DFT results

Y₂Sc₂CSn₂ [I4/mmm, no. 139] by DFT (r2SCAN) → calculated electronic band gap 0.00 eV
Mo2RuAl [P4mm] by DFT-PBEsol → cell volume per atom 14.5 A^3/atom
ZnC₄H₄SeS₃ [P1, no. 1] by DFT (r2SCAN) → lowest Γ-point phonon frequency excluding acoustic modes (imaginary reported as negative) 46.46 cm⁻¹, orientationally averaged electronic relative permittivity ε_r,∞ 3.656, directionally averaged long-wavelength refractive index 1.912
Sn₂Ge₅C [Cmm2, no. 35] by DFT-PBEsol → cell volume per atom 22.3 A^3/atom
Ca2CuGa [Fm-3m] by DFT-PBEsol → elastic stiffness constant C44 36.30 GPa, direction-averaged Drude plasma frequency 5.375 eV, ⟨ρλ⟩ (orientational average) 11.02 10⁻¹⁶ Ω m², VRH Poisson's ratio 0.273, longitudinal sound speed in the polycrystalline material 4.346 km s⁻¹, transverse sound velocity v_t of the polycrystalline aggregate 2.430 km s⁻¹
CoPd₃ [P4/mmm, no. 123], -1% biaxial strain in the (001) plane by DFT-PBEsol → cell volume per atom 13.6 A^3/atom
Mg₂Rh [I4/mcm, no. 140] by SevenNet-l3i5 (machine-learned potential) → formation energy per atom -0.42 eV/atom
eta-AuSn₄ [Ccce, no. 68], +1.6% uniaxial strain along [001] by MACE-MPA-0 (machine-learned potential) → cell volume per atom 26.3 A^3/atom [experiment: unstrained AuSn4 (Aea2): volume 24.84 Å³/atom (diffraction)]
Ru₅Ni [P6̄m2, no. 187] by r2SCAN+rVV10 → cell volume per atom 13.0 A^3/atom
TiSi3C4 [R3m], at 8 GPa by DFT (r2SCAN) → change in cell volume -3.527 %
WIr₇ [Fm3̄m, no. 225] by hybrid DFT (HSE06) → B_0 396 GPa
Sc₂AlN₃ [C2/m, no. 12] by r2SCAN+D3(BJ)-ATM → hole effective mass (harmonic mean over directions) 0.428 m_e
PtF₂Br₂ [Cmmm, no. 65] by HSE12 → calculated minimum direct band gap 2.076 eV
RbCaAuS2 [Cmme] by hybrid DFT (HSE06) → cell volume per atom 30.7 A^3/atom
hafnium disulfide [Pca2₁, no. 29] by DFT-PBEsol (remark: without LO-TO splitting) → highest optical phonon frequency at Γ 380 cm⁻¹ [experiment: HfS2 (P-3m1): highest zone-centre phonon 336 cm⁻¹ (single crystal, Raman scattering)]
Ag₂CdZrS₄ [I4̄2m, no. 121], -0.5% biaxial strain in the (100) plane by DFT (r2SCAN) → cell volume per atom 24.6 A^3/atom
LaSc₃ [Cmmm, no. 65] by MACE-MPA-0 (machine-learned potential) → arithmetic mean of the Voigt and Reuss shear moduli 29.81 GPa, Young's modulus E in the Hill approximation 73.83 GPa, VRH Poisson's ratio 0.238, longitudinal sound speed in the polycrystalline material 4.583 km s⁻¹, transverse sound velocity v_t of the polycrystalline aggregate 2.687 km s⁻¹, Debye temperature Θ_D from the average sound velocity 293.7 K
LuPdCuSn [F4̄3m, no. 216], on the lattice of ScPdCuSn by HSE12s → electronic density of states near the Fermi level (within about 0.2 eV) 0.228 states/eV per atom, mean carrier speed at the Fermi energy 7.687 10⁵ m/s
CsRb₃Sr₂Ca₂As₄ [Fmm2, no. 42] by DFT (r2SCAN) → lowest Γ-point phonon frequency excluding acoustic modes (imaginary reported as negative) 29.68 cm⁻¹, orientationally averaged electronic relative permittivity ε_r,∞ 5.321, directionally averaged long-wavelength refractive index 2.307
SrHg₂Ge₂ [I4/mmm, no. 139] by rev-vdW-DF2 (remark: without LO-TO splitting) → highest optical phonon frequency at Γ 129 cm⁻¹
Sn₃PbSi₂ [Imm2, no. 44], +1.2% biaxial strain in the (100) plane by DFT (r2SCAN) → cell parameter a 4.365 angstrom, lattice parameter b 4.484 angstrom, c 19.12 angstrom, ρ_calc 5.499 g/cm³, nearest-neighbor distance averaged over all atoms 2.687 angstrom, shortest bond length from Pb to its first coordination sphere 2.714 angstrom
Mg2Al2S3Te2 [P-3m1], at 4.5 GPa by HSE06+BSE → real part of the complex refractive index at 589 nm with excitonic effects 2.818
Cu₂AgZn [P4mm, no. 99] by PET-MAD-S 1.6 (machine-learned potential) → B_0 109 GPa
GaIn₄P₂As₃ [Imm2, no. 44], +1% biaxial strain in the (001) plane by DFT (LDA) → calculated electronic band gap 0.00 eV